Compound & Symmetry & Theory & Result & experiment \\
\hline
barium tin antimonide Ba$_2$Sn$_3$Sb$_6$ & Pnma, #62 & r2SCAN+rVV10 & formation energy per atom -0.53 eV/atom & - \\
Na2PdIBr6 & P1 & r2SCAN+rVV10 & abs(m$_{spin}$) on Pd (SOC) 0.50 Bohr magnetons & - \\
Cu2AuGeSe4 & I-42m & r2SCAN & cell volume per atom 22.3 Å^3/atom & - \\
Y$_2$GeBr$_2$ & R$\bar{3}$m, #166 & r2SCAN+rVV10 shifted to the HSE06 gap & calculated absorption edge offset above E$_g$ 0.48 eV; photon energy at which the direct absorption coefficient reaches 10 μm⁻¹ 1.04 eV; direct-transition absorption coefficient α(589 nm) 32 per μm; ideal solar cell efficiency η (thickness L = 0.5 μm, direct absorption) 12.2 % & - \\
zinc nickel manganese fluoride ZnNiMnF$_6$ & P$\bar{3}$1c, #163 & HSE06 & magnitude of the largest Mn magnetic moment within atomic spheres 4.32 Bohr magnetons; magnitude of the largest Ni magnetic moment within atomic spheres 1.75 Bohr magnetons & - \\
calcium manganese titanium oxide Ca$_8$Mn$_5$Ti$_3$O$_{24}$ & P4/mmm, #123 & r2SCAN+U & electric field gradient V$_{zz}$ at Ca -0.13 ×10²¹ V/m²; EFG asymmetry parameter η at the Ca site 0.17; absolute value of the nuclear quadrupole coupling constant of calcium 0.129 MHz; highest ν$_{NQR}$(Ca) 0.027 MHz & - \\
lanthanum cobalt oxide LaCoO$_3$ & P$\bar{1}$, #2 & r2SCAN+U & formation energy per atom -2.55 eV/atom & LaCoO3 (R-3c): formation enthalpy -1232 kJ/mol (powder, 298.15 K, acid solution calorimetry) \\
CH3EuO7S & P43 & r2SCAN+rVV10 & B$_0$ 62 GPa & - \\
La2WTe6O18 & P3c1 & r2SCAN+rVV10 & in-plane (ab) hole effective mass 3.1 m0; hole mass parallel to the c-axis 7.7 m0 & - \\
Y-Au-Al compound Y$_3$Au$_2$Al$_7$ & Cmmm, #65 & r2SCAN & elastic constant C$_{44}$ 57.5 GPa; elastic constant C$_{55}$ 56.1 GPa; elastic constant C$_{66}$ 56.7 GPa & - \\
Gd(CN$_2$)Cl & P2$_1$/m, #11 & r2SCAN & maximum spin moment within an atomic sphere 6.91 Bohr magnetons & - \\
Y-Ru-In compound Y$_4$RuIn$_2$ & C2/m, #12 & r2SCAN & average Y Bader charge 1.45 e; average Ru Bader charge -2.36 e; average In Bader charge -1.71 e & - \\
K2Eu2BiSb & P4mm & r2SCAN+rVV10 & m*$_{DOS}$ (electrons) 0.55 m0; effective density of states in the conduction band at 300 K 1e+19 cm⁻³; energy distance to the next-lowest conduction band with the same spin orientation 0.05 eV; energy separation to the opposite-spin conduction band minimum 0.33 eV; density of states effective mass of holes 41 m0; effective density of states in the valence band at 300 K 6.5e+21 cm⁻³ & - \\
titanium oxide Ti$_5$O$_9$ & P1, #1 & HSE06 & magnitude of the largest Ti magnetic moment within atomic spheres 0.65 Bohr magnetons & - \\
Y5Ni2As & I4/mcm & r2SCAN & As 4p orbital occupancy per atom 4.0; arsenic 4p band centre (filled states only, Fermi level at zero) -3.26 eV & - \\
Rb2CoF5 & Pmmm & r2SCAN+U & electric field gradient V$_{zz}$ at Co 20.2 ×10²¹ V/m²; EFG asymmetry parameter η at the Co site 0.60; absolute value of the nuclear quadrupole coupling constant of cobalt 205 MHz; highest ν$_{NQR}$(Co) 42.3 MHz & - \\
Mg-Ga-Al compound MgGa$_4$Al & C2/m, #12 & r2SCAN & real permittivity ε′ at 633 nm -33; ε$_2$ at 633 nm 26 & - \\
zirconium nickel germanide ZrNi$_2$Ge$_2$ & P4/nmm, #129 & r2SCAN & Zr 4d orbital occupancy per atom 3.1; zirconium 4d band centre (filled states only, Fermi level at zero) -2.49 eV; Ni 3d orbital occupancy per atom 8.9; nickel 3d band centre (filled states only, Fermi level at zero) -2.40 eV; Ge 4s orbital occupancy per atom 1.4; germanium 4s band centre (filled states only, Fermi level at zero) -9.68 eV & - \\
NiSbTe$_3$ & C2/m, #12 & r2SCAN+rVV10 & mean ε2 over 800–2500 nm (interband only, no Drude term) 38 & - \\
Sr-Sn compound SrSn$_8$ & I4/mmm, #139 & r2SCAN & position of the reflectivity dip 700 nm; reflectivity at the bottom of the spectral dip 73 % & - \\
Eu-Fe-Al compound EuFe$_4$Al$_8$ & I4/mmm, #139 & r2SCAN & plasma energy ħω_p 3.69 eV; root-mean-square Fermi velocity 3.69 ×10⁵ m/s; product of resistivity and mean free path 16.1 ×10⁻¹⁶ Ω m²; minimum plasma frequency 2.98 eV; maximum plasma energy ħω_p 3.99 eV; resistivity × MFP along the best axis 14.0 ×10⁻¹⁶ Ω m² & - \\
ordered AgSn$_{0.5}$Si$_{0.5}$Te$_2$ & Fmm2, #42 & HSE06 & calculated minimum direct band gap 0.88 eV; calculated band gap with SOC 0.69 eV; calculated minimum direct band gap with spin-orbit coupling 0.81 eV & - \\
CaVP$_2$O$_7$ & P$\bar{1}$, #2 & r2SCAN+U & elastic constant C$_{45}$ -4.5 GPa; elastic constant C$_{46}$ 7.1 GPa; elastic constant C$_{56}$ -1.2 GPa & - \\
copper magnesium niobium oxide CuMg$_{30}$NbO$_{32}$ & P4/mmm, #123 & r2SCAN & formation energy per atom -2.83 eV/atom & - \\